Simulation summary

With DFT (PBEsol), we obtain for Sb substituting for S in a sheet of Nb2CS2 (25% Sb) a thickness between the outermost atoms of 6.224 Å, a mean dopant–neighbour distance over the 3 closest atoms of 2.941 Å and a ΔA_atom/A_atom of -0.570 %.
With DFT (PBE), we obtain for AlAsNi2(010) (space group Pmn2_1, #31) (10.8 Å film) an average nearest-neighbor distance of 2.363 Å, a film thickness t from the outermost nuclear positions of 9.840 Å and a minimum distance between any two atoms of 2.311 Å.
Calculations on the (11-20) surface of Al2PAs (space group P3m1) (9.9 Å film) with HSE06@PBE yield a calculated lowest direct band-gap energy E_dir of 2.531 eV.
Calculations on α-GeTe(11-20) (space group R3m, #160) (8.4 Å film) with hybrid DFT (HSE06) yield a conduction band minimum below the vacuum level of 3.92 eV. As measured, GeTe (R3m) has an electron affinity of 4.2 eV (2e+20 carriers per cm³, from Al-Al2O3-GeTe junction, tunnelling).
Calculations on FeMnNi (space group P3m1, #156) with MEAM (force field) yield an arithmetic mean of the Voigt and Reuss shear moduli of 55.25 GPa, an E_Hill of 149.1 GPa, an elastic stiffness constant C11 of 262.0 GPa, an elastic stiffness constant C12 of 126.6 GPa, an elastic stiffness constant C13 of 109.4 GPa and an elastic stiffness constant C33 of 263.9 GPa. Experimentally, FeMnNi (alloy, Fm-3m) has a shear modulus of 76.1 GPa (293 K).
Calculations on In at the Ga position in AlB2GaN4 (space group Cm, #8) (1 in 4) with DFT (PBEsol) yield a substitutional energy of 3.04 eV.
With DFT (PBEsol), we obtain for Sc3In4GaBAl3N12 (space group P3) a m_e* of 0.20 m₀.
With DFT (PBEsol), we obtain for the (110) surface of Mo2Cr (space group I4/mmm) (8.7 Å film) (remark: doubtful) a WF of 4.39 eV.
With EAM (force field), we obtain for Mg (space group Cmcm) an atomic volume of 23.1 Å^3/atom. Experimentally, Mg (P63/mmc) has a volume of 23.79 Å³/atom (diffraction).
Calculations on an atomically thin sheet of ordered W0.5Mo0.5Te2 (space group C2/m, #12) (1 layer) with DFT (LDA) yield an ionization potential (IP) of 5.07 eV.
Calculations on Sb substituting for In in LaIn3 (space group Pm-3m) (16.7% Sb) with revPBE yield a density of states N(E) averaged over approximately E_F ± 0.4 eV of 0.573 states/eV per atom.
With HSE06@PBE, we obtain for HfO4Sn(010) (space group Cmmm, #65) (13.8 Å film) an ionization potential (IP) of 8.72 eV.
Calculations on cubic Laves phase Ir2Sr with DFT (r2SCAN) yield a density of states N(E) averaged over approximately E_F ± 0.4 eV of 0.888 states/eV per atom.
Calculations on a neutral Mg vacancy in MgZnO2 (space group R3m) (28-atom cell, from the pure elements) with PBE+D3(BJ) (remark: doubtful: it includes the strain energy of another functional's geometry) yield an E_form of 8.53 eV.
Calculations on Mn at the Fe position in Co5Fe (space group P-6m2, #187) (11.1% Mn) with DFT (PBEsol) (remark: doubtful) yield a lattice parameter along the a axis of 2.458 Å, a c of 11.99 Å, a mean dopant–neighbour distance over the 12 closest atoms of 2.457 Å and a relative change in volume per atom of -0.124 %.
Calculations on the (100) surface of VWMoSi6 (space group Fmm2) (9.0 Å film) with DFT (PBE) (remark: doubtful: it includes the strain energy of another functional's geometry) yield a specific surface energy of 2.20 J/m².
Calculations on CrB-type CaSi(001) (7.7 Å film) with PBE+rVV10L yield a density of states N(E) averaged over approximately E_F ± 0.2 eV of 0.474 states/eV per atom.
With DFT (PBE), we obtain for Al substituting for Si (site 1 of 2) in TiSi2TaC4 (space group P3m1) (25% Al) a density of states N(E) averaged over approximately E_F ± 0.4 eV of 0.288 states/eV per atom.
With WC, we obtain for Cu7Pd (space group Pmmm, #47) a density of states N(E) averaged over approximately E_F ± 0.4 eV of 0.295 states/eV per atom.
Calculations on N substituting for C (site 1 of 2) in Si3CGe2 (space group Cm) (1 in 6) with DFT (r2SCAN) yield a substitutional energy of -1.10 eV.
Calculations on GeMoSi5W2 (space group C2, #5) with DFT (LDA) yield an average nearest-neighbor distance around Si (CN = 10) of 2.610 Å and an average nearest-neighbor distance around Ge (CN = 10) of 2.622 Å.
With PBE+D3(BJ), we obtain for a sheet of AsPS3 (space group P21/c) (1 layer) a cleavage energy of 0.33 J/m².
With DFT (r2SCAN), we obtain for Ge at the As position in NaCl-type AsSn (1 in 16) a density of states N(E) averaged over approximately E_F ± 0.4 eV of 0.350 states/eV per atom.
With DFT (LDA), we obtain for Te at the I position in demicheleite-(I) (BiIS) (1 in 8) (remark: doubtful: it includes the strain energy of another functional's geometry) a substitutional energy of 1.98 eV.